BaSeO3 (space group P21/m)
functional: DFT (PBEsol)
remark: without LO-TO splitting
ω_max(Γ): 781 1/cm

orthorhombic Co3Fe2Ni (space group Pmm2, no. 25)
functional: MEAM (force field)
remark: without LO-TO splitting
ω_max(Γ): 292 1/cm

trigonal ordered W0.5Mo0.5N (space group P-3m1, no. 164)
functional: DFT (PBEsol)
remark: without LO-TO splitting
ω_max(Γ): 635 1/cm

rhombohedral NaSbS3 (space group R3c, no. 161)
functional: SevenNet-0+D3(BJ) (machine-learned potential)
remark: without LO-TO splitting
ω_max(Γ): 304 1/cm

rhombohedral Ti6NbN7 (space group R-3m, no. 166)
functional: DFT (PBE)
remark: without LO-TO splitting
ω_max(Γ): 582 1/cm

NiAs-type titanium monoarsenide, +1.6% biaxial strain in the (0001) plane
functional: PET-MAD-S 1.6 (machine-learned potential)
remark: without LO-TO splitting
ω_max(Γ): 254 1/cm

trigonal ordered Ga0.5Al0.5Sb (space group P3m1, no. 156)
functional: PET-OMat-S (machine-learned potential)
remark: without LO-TO splitting
ω_max(Γ): 303 1/cm

NbSnS4 (space group P-6m2)
functional: rev-vdW-DF2
remark: without LO-TO splitting
ω_max(Γ): 359 1/cm

HfHg2 (space group Fd-3m)
functional: DFT (PBEsol)
remark: without LO-TO splitting
ω_max(Γ): 219 1/cm

orthorhombic RuPtO4 (space group Cmmm, no. 65)
functional: SevenNet-0 (machine-learned potential)
remark: without LO-TO splitting
ω_max(Γ): 647 1/cm

cubic bismuth monotelluride (BiTe) (space group Fm-3m, no. 225)
functional: DFT (LDA)
remark: without LO-TO splitting
ω_max(Γ): 107 1/cm
experiment: BiTe (P-3m1): highest zone-centre phonon 128 cm⁻¹ (film, Raman at room temperature)

rutile GeO2 (space group P42/mnm)
functional: rigid-ion Morse (force field)
remark: without LO-TO splitting
ω_max(Γ): 974 1/cm
experiment: highest zone-centre phonon 870 cm⁻¹ (rutile, single crystal, nonpolarized backscattering Raman)

wurtzite cadmium(II) selenide, +0.5% uniaxial strain along [0001]
functional: Stillinger-Weber (force field)
remark: without LO-TO splitting
ω_max(Γ): 259 1/cm

cubic ruthenium diselenide (RuSe2) (space group Pa-3, no. 205)
functional: DFT (PBEsol)
remark: without LO-TO splitting
ω_max(Γ): 283 1/cm

rhombohedral Ca4GaSb (space group R-3m, no. 166)
functional: PET-MAD-S 1.6 (machine-learned potential)
remark: without LO-TO splitting
ω_max(Γ): 182 1/cm

orthorhombic zirconium orthogermanate (ZrGeO4) (space group Pmn2_1, no. 31)
functional: rigid-ion Morse (force field)
remark: without LO-TO splitting
ω_max(Γ): 958 1/cm
experiment: ZrGeO4 (I41/a): highest zone-centre phonon 802 cm⁻¹ (powder, Raman spectroscopy)

monoclinic ordered Ge0.125Si0.875 (space group Pm, no. 6)
functional: DFT (r2SCAN)
remark: without LO-TO splitting
ω_max(Γ): 507 1/cm

tetragonal SrCaPb2O6 (space group P4/mmm, no. 123)
functional: SevenNet-0 (machine-learned potential)
remark: without LO-TO splitting
ω_max(Γ): 641 1/cm

CSi3 (space group R3m)
functional: PET-OMat-S (machine-learned potential)
remark: without LO-TO splitting
ω_max(Γ): 717 1/cm

ThPt2Si2 (space group I4/mmm)
functional: DFT (r2SCAN)
remark: without LO-TO splitting
ω_max(Γ): 413 1/cm

rutile-type tungsten(IV) oxide
functional: DFT (PBEsol)
remark: without LO-TO splitting
ω_max(Γ): 735 1/cm

PtSSe, 2D form
functional: DFT (r2SCAN)
remark: without LO-TO splitting
ω_max(Γ): 324 1/cm

cubic CdTaO3 (space group Pm-3m, no. 221), on the lattice of HgTaO3
functional: vdW-DF
remark: without LO-TO splitting
ω_max(Γ): 494 1/cm

monoclinic indium(II) sulfide (InS) (space group C2/m, no. 12), +1% biaxial strain in the (010) plane
functional: PBE+D3(BJ)
remark: without LO-TO splitting
ω_max(Γ): 284 1/cm
experiment: unstrained InS (Pnnm): highest zone-centre phonon 317.6 cm⁻¹ (single crystal, 300 K, Raman scattering)

trigonal YScInN3 (space group P3m1, no. 156)
functional: DFT (r2SCAN)
remark: without LO-TO splitting
ω_max(Γ): 604 1/cm

LiCuO2 (space group C2/m), at 10 GPa
functional: DFT (PBEsol)
remark: without LO-TO splitting
ω_max(Γ): 662 1/cm

hexagonal lutetium sesquioxide, -1.5% biaxial strain in the (0001) plane
functional: DFT (PBEsol)
remark: without LO-TO splitting
ω_max(Γ): 553 1/cm
experiment: unstrained Lu2O3 (Ia-3): highest zone-centre phonon 612 cm⁻¹ (Raman)

Y2ScAlO6 (space group P4/mmm)
functional: SevenNet-l3i5 (machine-learned potential)
remark: without LO-TO splitting
ω_max(Γ): 792 1/cm

BiSbTe3, 2D form, +3% biaxial strain in its plane
functional: DFT (PBEsol)
remark: without LO-TO splitting
ω_max(Γ): 157 1/cm

monoclinic TiTa2NbC4 (space group Cm, no. 8)
functional: SevenNet-l3i5 (machine-learned potential)
remark: without LO-TO splitting
ω_max(Γ): 688 1/cm

tetragonal tungsten silicide (space group I4/mmm, no. 139), -2.4% biaxial strain in the (001) plane
functional: MACE-MPA-0 (machine-learned potential)
remark: without LO-TO splitting
ω_max(Γ): 426 1/cm
experiment: WSi2 (I4/mmm): highest zone-centre phonon 450 cm⁻¹ (film, Raman scattering)

Ba2CuS3 (space group P-6)
functional: SevenNet-0 (machine-learned potential)
remark: without LO-TO splitting
ω_max(Γ): 327 1/cm